When La3GdRuI5 (P1) is calculated with r²SCAN, the modulus of rigidity is 11 GPa and the elastic modulus (E) is 27 GPa. We ran r²SCAN on trigonal LiMnSe₂ (No. 162) and found that its modulus of rigidity is 29 GPa and its elastic modulus (E) is 74 GPa. When orthorhombic AcO₆PaTh (No. 44) is calculated with r²SCAN, the modulus of rigidity is 73.2 GPa and the elastic modulus (E) is 194 GPa. We ran r²SCAN on tetragonal scandium dioxide (No. 137) and found that its modulus of rigidity is 92 GPa and its elastic modulus (E) is 235 GPa. We ran r²SCAN on orthorhombic H₃MgNi₂ (No. 64) and found that its modulus of rigidity is 63 GPa and its elastic modulus (E) is 163 GPa. When orthorhombic B₂₀Li₃Mo₄Nb₃ (No. 71) is calculated with r²SCAN, the modulus of rigidity is 231 GPa and the elastic modulus (E) is 536 GPa. We ran r²SCAN on orthorhombic NaPRa (No. 62) and found that its modulus of rigidity is 20 GPa and its elastic modulus (E) is 49 GPa. When CsBiMn4Te3 (Amm2) is calculated with r2SCAN+rVV10, the modulus of rigidity is 10 GPa and the elastic modulus (E) is 25 GPa. We ran r²SCAN on monoclinic O₆OsPb₂Rh (No. 12) and found that its modulus of rigidity is 60 GPa and its elastic modulus (E) is 161 GPa. In experiments on SrVO3 (Pm-3m), the shear modulus is 90 GPa and the Young's modulus is 224 GPa. When SrVO3 (P63/mmc) is calculated with r²SCAN, the modulus of rigidity is 89 GPa and the elastic modulus (E) is 228 GPa. We ran r2SCAN+rVV10 on La2Th3 (I4/mmm) and found that its modulus of rigidity is 27.4 GPa and its elastic modulus (E) is 67 GPa. When SrFe5P3 (Cmcm) is calculated with r²SCAN, the modulus of rigidity is 58 GPa and the elastic modulus (E) is 145 GPa. When trigonal FeNaSe₂ (No. 156) is calculated with r²SCAN, the modulus of rigidity is 14 GPa and the elastic modulus (E) is 37 GPa. When monoclinic F₁₅Fe₂Mn₂Os (No. 15) is calculated with r2SCAN+U, the modulus of rigidity is 22 GPa and the elastic modulus (E) is 50 GPa. We ran r2SCAN+U on tetragonal Bi₄Fe₂O₉ (No. 114) and found that its modulus of rigidity is 36 GPa and its elastic modulus (E) is 92 GPa. When rhombohedral Pt₃Zr (No. 166) is calculated with r²SCAN, the modulus of rigidity is 105 GPa and the elastic modulus (E) is 275 GPa. We ran r²SCAN on cubic magnesium thiochromite (No. 227) and found that its modulus of rigidity is 36 GPa and its elastic modulus (E) is 94 GPa. We ran r2SCAN+U on Mn2MoO6 (Aea2) and found that its modulus of rigidity is 49 GPa and its elastic modulus (E) is 124 GPa. When GaSb (F-43m) is measured, the shear modulus is 34 GPa (polycrystal, 298 K). When GaSb (sphalerite, F-43m) is measured, the Young's modulus is 76 GPa. We ran r2SCAN+rVV10 on rhombohedral gallium antimonide (No. 166) and found that its modulus of rigidity is 33 GPa and its elastic modulus (E) is 81 GPa. When Ni7Cu (Fm-3m) is calculated with r²SCAN, the modulus of rigidity is 94 GPa and the elastic modulus (E) is 246 GPa. When monoclinic Mo₂NaO₁₅P₃RhTl (No. 11) is calculated with r2SCAN+U, the modulus of rigidity is 62 GPa and the elastic modulus (E) is 160 GPa. We ran r2SCAN+U on tetragonal Cu₃O₄Sr (No. 123) and found that its modulus of rigidity is 47 GPa and its elastic modulus (E) is 123 GPa. When orthorhombic Cs₃Pb₂RbSn₂ (No. 73) is calculated with r2SCAN+rVV10, the modulus of rigidity is 7 GPa and the elastic modulus (E) is 18 GPa. When tetragonal Ba₂H₃LaO₆Ti₃ (No. 123) is calculated with r²SCAN, the modulus of rigidity is 73 GPa and the elastic modulus (E) is 185 GPa.